When EuIrGe3 (I4mm) is measured, the bulk modulus is 101.4 GPa (powder, synchrotron XRD in neon). europium iridium germanide (EuIrGe3) (I4mm) was studied in PBE, where its bulk modulus equals 93 GPa.
In the lab, YbS (Fm-3m) shows a bulk modulus of 72 GPa (powder, high-pressure X-ray diffraction). rock-salt YbS (Fm-3m) was studied in revPBE+D3, where its bulk modulus equals 69 GPa.
When DyO4V (I41/amd) is measured, the bulk modulus is 140 GPa (from the elastic constants). Within rev-vdW-DF2, zircon-type DyO4V is found to have a bulk modulus of 138 GPa.
In the lab, Ni3P (I-4) shows a bulk modulus of 195 GPa (295 K, synchrotron XRD in a diamond anvil cell with neon). Ni3P (I-4) was studied in PBEsol, Reuss's bound at 300 K, on the crystal relaxed again in that, where its bulk modulus equals 217 GPa.
B3HLiNaO8Si (P21/c) was studied in HSE06+D3, where its bulk modulus equals 57 GPa.
eta-Ni2OTi4 was studied in r²SCAN+D3, where its bulk modulus equals 190 GPa.
In experiments on V2O3 (R-3c), the bulk modulus is 168.3 GPa (α-Al2O3 type (trigonal), single crystal, 273 K, adiabatic, Hill average, ultrasonic pulse). corundum-type V2O3 (R-3c) was studied in revPBE+D3, where its bulk modulus equals 212 GPa.
Experimentally, CaO4W (I41/a) has a bulk modulus of 77.28 GPa (tetragonal, 295 K, Hill average of measured adiabatic single-crystal elastic constants). scheelite-type CaO4W was studied in PET-OMAD, Reuss's bound at 300 K, on a structure that the potential relaxed and DFT didn't, where its bulk modulus equals 78 GPa.
When Fe3Al (Fm-3m) is measured, the bulk modulus is 136 GPa (298 K, isothermal). Within optB86b-vdW, Fe3Al intermetallic (Fm-3m) is found to have a bulk modulus of 186 GPa.
In experiments on CTa (Fm-3m), the bulk modulus is 330 GPa (298 K, isothermal). Within vdW-DF2, rock-salt CTa is found to have a bulk modulus of 285 GPa.
Experiment gives BrTl (Pm-3m) a bulk modulus of 22.4 GPa. B2 BrTl was studied in B3LYP, where its bulk modulus equals 18 GPa.
In the lab, CSi (F-43m) shows a bulk modulus of 225 GPa (β (3C), 298 K, from elastic constants). 3C-CSi (F-43m) was studied in vdW-DF-cx, where its bulk modulus equals 217 GPa.